* zirconia (ZrO2) (Pca21): DFT (LDA) volume 11.0 Å³ per atom [measured: volume 11.28 Å³/atom (diffraction)]
* ZnGeO3 (R32): rigid-ion Morse (force field) volume 9.6 Å³ per atom
* Ir2LaAs2 (P4/nmm): PET-OMat-S (machine-learned potential) volume 19.0 Å³ per atom
* WIn3 (Fm-3m): PET-OMat-S (machine-learned potential) volume 21.8 Å³ per atom